{"formula": "CuPdSn", "sg": "I4/mmm, No. 139", "xc": "MACE-MPA-0 (machine-learned potential)", "volume [Å³/atom]": 17.2}
{"formula": "YLuNb2O8", "sg": "C2", "case": "1 + 1 superlattice", "xc": "hybrid DFT (HSE06)", "volume [Å³/atom]": 12.1}
{"formula": "MgZnSe2", "sg": "P-421m", "case": "2 + 2 superlattice", "xc": "MACE-MPA-0+D3(BJ) (machine-learned potential)", "volume [Å³/atom]": 25.6}
{"formula": "KYbSe2", "sg": "P63/mmc", "xc": "DFT (PBEsol)", "volume [Å³/atom]": 27.2, "experiment": "KYbSe2 (R-3m): volume = 27.68 Å³/atom (293 K, diffraction)"}
{"formula": "Ga", "sg": "Cmcm, No. 63", "xc": "WC", "volume [Å³/atom]": 18.3, "experiment": "volume = 18.68 Å³/atom (257 K, diffraction)"}
{"formula": "Hf4Ga2BC", "sg": "R3m, No. 160", "case": "superlattice, 2/2 stacking", "xc": "PET-OMat-S (machine-learned potential)", "volume [Å³/atom]": 17.1}
{"formula": "La2NiPtGe4", "sg": "Amm2, No. 38", "case": "superlattice, 1/1 stacking", "xc": "DFT (r2SCAN)", "volume [Å³/atom]": 20.3}
{"formula": "CdHgP4", "sg": "F222, No. 22", "xc": "DFT (r2SCAN)", "volume [Å³/atom]": 22.5}